{"compound": "B2 C1 Co1 Rh1 Y1", "space_group": "I-4m2", "method": "PBEsol", "atomic volume [Å³/atom]": 11.2}
{"compound": "Mg4 N1 Sb2", "space_group": "I4/mmm", "method": "r2SCAN", "atomic volume [Å³/atom]": 19.3}
{"compound": "W2Pd3Pt3", "space_group": "C222", "method": "SOGGA", "atomic volume [Å³/atom]": 14.6}
{"compound": "Al1 Ga2 P3", "space_group": "C222", "method": "PET-OMAD-S (machine-learned potential)", "atomic volume [Å³/atom]": 20.2}
{"compound": "Ga1 Li2 Rh1", "space_group": "F-43m", "method": "LAK", "atomic volume [Å³/atom]": 13.7, "experiment": "volume = 13.72 Å³/atom (diffraction)"}
{"compound": "BaGeTe3", "space_group": "P-1", "method": "PBEsol", "atomic volume [Å³/atom]": 35.5}
{"compound": "Au2 Hf1 Hg1 Li2", "space_group": "Cm", "method": "AM05", "atomic volume [Å³/atom]": 17.0}
{"compound": "Mn1 Pb1 Sc1", "space_group": "P-62m", "method": "PBEsol", "atomic volume [Å³/atom]": 19.6}